| compound | symmetry | system | functional | remark | computed Eg [eV] | experiment |
|---|---|---|---|---|---|---|
| Mg8SiSn3 | Pm-3m | (111) surface, 11.5 Å film | GW (G₀W₀@r²SCAN) | - | 0.81 | - |
| monoclinic SrCF | C2/m, No. 12 | (010) surface, 10.2 Å film | GGA-PBEsol | - | 3.21 | - |
| rhombohedral ZnIn₂S₄ | R3m, No. 160 | 2D sheet, 1 layer | HSE12 | - | 0.35 | ZnIn2S4 (hexagonal layered, P63mc): optical gap = 2.98 eV (few layers, 2 layers, optical absorption) |
| orthorhombic SrCuO₂ | Cmmm, No. 65 | - | HSE | - | 0.00 | SrCuO2 (phase not stated): optical gap = 1.8 eV |
| tetragonal Ta₄NbC₄ | I4/m, No. 87 | (001) surface, 4.4 Å film | r²SCAN | - | 0.00 | - |
| monoclinic Pb₄SnSe₂Te₃ | Cm, No. 8 | (010) surface, 4.4 Å film | HSEsol | - | 1.76 | - |
| FrLuS2 | - | (11-20) film, about 8 Å thick (on the ordered crystal's own axes), with Rb for the outermost Fr | HSE | - | 3.20 | - |
| rhombohedral CrSb₃S₈ | R-3m, No. 166 | 2D sheet, 1 layer | HSE | - | 0.00 | - |
| hexagonal Al₅Si | P-62m, No. 189 | (10-10) surface, 8.4 Å film | GGA-PBEsol | - | 0.00 | - |
| monoclinic Sc₂Se₃ | P2₁/m, No. 11 | - | HSE | - | 1.87 | Sc2Se3 (Fddd): band gap = 2.13 eV |
| hexagonal RbMo₃Se₃ | P6₃/m, No. 176 | (0001) surface, 6.7 Å film | HLE16 | - | 0.00 | - |
| BaS3 | Aea2 | (100) surface, 3.4 Å film | HISS | - | 2.57 | BaS3 (P-421m): band gap = 2.51 eV (nanostructure, diffuse reflectance) |
| triclinic NiV₂Se₄ | P-1, No. 2 | - | GGA-PBEsol | - | 0.00 | - |
| monoclinic Zn₄S₃Se | Cm, No. 8 | - | B1WC | - | 2.67 | - |
| Fe2Al | P-3m1 | - | OFR2 | - | 0.00 | - |
| tetragonal Rb₂CuAuCl₆ | I4/mmm, No. 139 | (100) surface, 14.0 Å film | r²SCAN+D3(BJ) | - | 0.64 | - |
| IrRhNi2Al4 | P4/mmm | (110) surface, 10.4 Å film | N12 | - | 0.00 | - |
| Sm3SbO3 | C2/m | (100) surface, 11.9 Å film | GGA-PBEsol | - | 0.00 | - |
| rhombohedral Sn₄CdHg₃Se₈ | R3m, No. 160 | - | BEEF-vdW | - | 0.64 | - |
| orthorhombic CaSnO₃ | Cmcm, No. 63 | (110) surface, 12.0 Å film | HSE | - | 3.25 | bulk CaSnO3 (orthorhombic perovskite): band gap = 4.4 eV |
| tetragonal TiCoAgAl | P4mm, No. 99 | (110) surface, 8.0 Å film | HSE | - | 0.00 | - |
| CaCuAl | I4/mmm | (100) surface, 6.5 Å film | HSE | - | 0.00 | - |
| tetragonal CrNi₅ | P4/mmm, No. 123 | - | HSE12 | - | 0.00 | - |
| orthorhombic MgF₂ | Pbcn, No. 60 | (010) surface, 8.3 Å film | GW (G₀W₀@PBEsol) | doubtful | 11.26 | bulk MgF2 (P42/mnm): optical gap = 11.8 eV (single crystal, approximate one-photon absorption edge) |